Computed values

PBE run on transjordanite (Ni2P) finished: atomic volume = 11.2 Å^3/atom [observed: volume = 11.17 Å³/atom (diffraction)]
r2SCAN run on rutile SnO2 (space group P4_2/mnm) finished: atomic volume = 12.1 Å^3/atom [observed: volume = 11.92 Å³/atom (diffraction)]
PBEsol run on LiNbO3 (space group C2/m), +1.6% uniaxial strain along [100] finished: atomic volume = 12.0 Å^3/atom [observed: unstrained LiNbO3 (R3c): volume = 10.62 Å³/atom (diffraction)]
PET-MAD-S 1.6 (machine-learned potential) run on Hf2TaNbN4 (space group P-6m2) finished: atomic volume = 11.0 Å^3/atom
MACE-MPA-0 (machine-learned potential) run on NbMoN2 (space group P-6m2), at 10 GPa finished: atomic volume = 10.3 Å^3/atom
PET-OMAD-S (machine-learned potential) run on MnP-type IrSi (space group Pnma) finished: atomic volume = 14.0 Å^3/atom [observed: volume = 13.99 Å³/atom (diffraction)]
PBEsol run on NiSi3P4 (space group I-42m) finished: atomic volume = 17.2 Å^3/atom [observed: volume = 17.22 Å³/atom (diffraction)]
MACE-MPA-0 (machine-learned potential) run on Pb4Sn2Se4TeS (space group Amm2) finished: atomic volume = 30.1 Å^3/atom
PBEsol run on Pb2SnTiO6 (space group Fm-3m), at 4.5 GPa finished: atomic volume = 12.5 Å^3/atom
MACE-MPA-0 (machine-learned potential) run on Ta3WVC5 (space group Imm2), -1% biaxial strain in the (001) plane finished: atomic volume = 10.6 Å^3/atom
CHGNet 0.3.0 (machine-learned potential) run on Mn4GaAlB4 (space group C2/m), +1.5% biaxial strain in the (010) plane finished: atomic volume = 9.5 Å^3/atom
PET-OMat-S (machine-learned potential) run on Ni3Cu2Al5 (space group P4/mmm), -3% uniaxial strain along [110] finished: atomic volume = 12.4 Å^3/atom
SevenNet-0 (machine-learned potential) run on Ge2Si5C5 (space group Cm), at 12 GPa (remark: doubtful: it relaxed to a cell whose proportions differ from the given one's by over 8%) finished: atomic volume = 12.5 Å^3/atom
PBEsol run on B2 PdCu (space group Pm-3m) finished: atomic volume = 13.1 Å^3/atom [observed: volume = 13.34 Å³/atom (diffraction)]
PBEsol run on K2Ag2SiGeO6 (space group C2) finished: atomic volume = 14.7 Å^3/atom
r2SCAN+rVV10 run on InCl (space group I4/mmm) finished: atomic volume = 32.8 Å^3/atom [observed: InCl (P213): volume = 29.56 Å³/atom (diffraction)]
PBE run on fcc Ti finished: atomic volume = 17.3 Å^3/atom [observed: Ti (P63/mmc): volume = 17.66 Å³/atom (diffraction)]
PET-MAD-S 1.6 (machine-learned potential) run on SrAl2Ge2 (space group P-3m1) finished: atomic volume = 23.2 Å^3/atom
PBEsol run on In2GaAlS5O (space group Cm) finished: atomic volume = 18.9 Å^3/atom
LDA run on MgSnN2 (space group P3m1) finished: atomic volume = 13.6 Å^3/atom
rev-vdW-DF2 run on L12 LaPd3 (space group Pm-3m) finished: atomic volume = 18.9 Å^3/atom [observed: volume = 18.85 Å³/atom (diffraction)]
LDA run on SrPbTiSnO6 (space group Pmm2), +3% biaxial strain in the (001) plane finished: atomic volume = 13.0 Å^3/atom
PET-OMAD-S+D3(BJ) (machine-learned potential) run on BeCl2 (space group P-3m1), +1.6% uniaxial strain along [1-100] finished: atomic volume = 16.7 Å^3/atom [observed: unstrained BeCl2 (Ibam): volume = 22.58 Å³/atom (diffraction)]
PBEsol run on NaCr2O4 (space group Imma) (remark: not the ground state) finished: atomic volume = 10.7 Å^3/atom